DFT results

Rb2PoCl6 (I4/m) by hybrid DFT (HSE06) -> lattice constant a 7.429 Å, lattice constant c 10.81 Å, density 3.300 g/cm³, mean distance to the nearest neighbour 2.791 Å, shortest distance between two atoms 2.595 Å
ClO3SeSm (Pnma, orthorhombic) by DFT-PBEsol -> lattice constant a 7.210 Å, lattice constant b 7.103 Å, lattice constant c 8.940 Å, density 4.538 g/cm³, mean distance to the nearest neighbour 1.974 Å, shortest distance between two atoms 1.690 Å; vs observed: a = 7.3, b = 7.079, c = 8.956 Å (on the paper's own axes)
AgCo3Nb2 (Ama2, orthorhombic) by DFT-PBEsol -> lattice constant a 7.765 Å, lattice constant b 8.275 Å, lattice constant c 5.075 Å
AsIPb2 (R3m, rhombohedral) by DFT (r2SCAN) -> lattice constant a 4.376 Å, lattice constant c 24.54 Å
antiperovskite Sc3InN (Pm-3m), Pd substituting for In, 25% Pd by DFT (r2SCAN) -> lattice constant a 4.446 Å, mean distance from the doped site to its 12 nearest neighbours 3.082 Å, change in volume per atom -1.130 %
dizirconium silicide (Zr2Si) (I4/mcm, tetragonal) by DFT (r2SCAN) -> lattice constant a 6.632 Å, lattice constant c 5.293 Å; vs observed: a = 6.612 Å (tetragonal)
K2CuCoH6, (11-20) film, about 11 Å thick (on the ordered crystal's own axes) by DFT-PBEsol -> lattice constant a 4.645 Å, lattice constant b 9.614 Å, height between the outermost atoms 10.11 Å
titanium monoaluminide (TiAl) (P3m1, trigonal) by DFT (r2SCAN) -> lattice constant a 2.915 Å, lattice constant c 22.57 Å
AgAlScZn (F-43m, cubic) by DFT (r2SCAN) -> lattice constant a 6.466 Å, density 6.024 g/cm³, mean distance to the nearest neighbour 2.800 Å, shortest distance between two atoms 2.800 Å
Cd7Se8Zn (Cm, monoclinic), As_Se defect (site 1 of 8), site fraction 1/16 by DFT (r2SCAN) -> lattice constant a 29.21 Å, lattice constant b 4.244 Å, lattice constant c 7.475 Å, mean distance from the doped site to its 4 nearest neighbours 2.565 Å, change in volume per atom -0.181 %
Al2AsP (P-6m2, hexagonal), Si_As defect, site fraction 1/9 by DFT (r2SCAN) -> lattice constant a 3.653 Å, lattice constant c 5.885 Å, mean distance from the doped site to its 6 nearest neighbours 2.583 Å, change in volume per atom -0.028 %
Al3Ru8Ti5 (P2/m, monoclinic), Zn_Al defect (site 2 of 2), site fraction 1/6 by DFT (r2SCAN) -> lattice constant a 6.784 Å, lattice constant b 3.054 Å, lattice constant c 10.89 Å, mean distance from the doped site to its 14 nearest neighbours 2.793 Å, change in volume per atom 0.007 %
silver bismuth ditelluride (AgBiTe2) (R-3m, rhombohedral), Sb_Te defect, site fraction 1/14 by DFT (r2SCAN) -> lattice constant a 4.400 Å, lattice constant c 21.06 Å, mean distance from the doped site to its 6 nearest neighbours 3.033 Å, change in volume per atom -0.621 %
Ge4Se2SnTe3 (R3m, rhombohedral) by hybrid DFT (HSE06) -> lattice constant a 4.133 Å, lattice constant c 54.21 Å, density 5.900 g/cm³, mean distance to the nearest neighbour 2.792 Å, shortest distance between two atoms 2.688 Å
NbIr (P4/mmm) by DFT (r2SCAN) -> lattice constant a 2.862 Å, lattice constant c 3.869 Å; vs observed: a = 2.85, c = 3.861 Å (diffraction)
Cu7In (Fm-3m, cubic), Mn_Cu defect (next to 10 Cu and 2 In), site fraction 1/28 by DFT (r2SCAN) -> lattice constant a 7.428 Å, mean distance from the doped site to its 12 nearest neighbours 2.654 Å, change in volume per atom 0.939 %